Simulation summary

According to rigid-ion Morse (force field), ordered CaZr0.5Ti0.5O3 in No. 123 has an atomic volume of 12.8 Å³/atom.

At the GW (G0W0@PBE) level, AgBiSe2 (silver bismuth diselenide) in No. 156 shows a calculated electronic band gap of 1.52 eV. In experiments on AgBiSe2 (P-3m1), the band gap is 0.6 eV (at an unstated temperature).

At the MACE-MPA-0 (machine-learned potential) level, Ba2CaTa3O9 in No. 123 shows a bulk modulus B_0 of 170 GPa.

At the HSE06@PBE level, Sr2ZrHfO6 in Amm2 (started as Cm) shows a calculated minimum vertical band gap of 5.802 eV.